Mo4NbTa3 (space group P4/mmm); PET-OMat-S (machine-learned potential); average volume per atom 17 Å^3/atom
Tl2Ni3Se4 (space group Fmmm); r²SCAN (remark: doubtful: it includes the strain energy of another functional's geometry); E_f -0.4 eV atom⁻¹
PtCdLa2O6 (space group R-3), +2.4% uniaxial strain along [1-100], other dimensions held; PET-OMAD-S+D3(BJ) (machine-learned potential); strain energy per atom 4.566 meV/atom; longitudinal stress in uniaxial tension (+) or compression (−) 4.612 GPa
AlSeCl (space group Pmmn), at 1.5 GPa; GLLB-SC; calculated band-gap energy 2.5 eV
Pd3Co (space group P6_3/mmc); AM05+SOC; density of states within about 0.2 eV of the Fermi energy 1.452 states/eV per atom; max. atomic spin moment ms 2.099 Bohr magnetons; largest magnitude of the atomic orbital moment μL 0.131 Bohr magnetons; vs measured: Pd3Co (alloy, Fm-3m): ordered moment 2 μB (for Co, neutron diffuse scattering)
Sr9Te2SeC9 (space group P-62m); r²SCAN; effective mass of electrons 1.24 m0
CuCoRu2W4 (space group Amm2), +2% uniaxial strain along [001], other dimensions held; MACE-MPA-0 (machine-learned potential); strain energy per atom 6.664 meV/atom; longitudinal stress in uniaxial tension (+) or compression (−) 7.253 GPa
SnIn2MgAs4 (space group P1); SCAN (remark: doubtful: it includes the strain energy of another functional's geometry); relative energy E_rel (reference: I-42m ordering) 6.824 meV/atom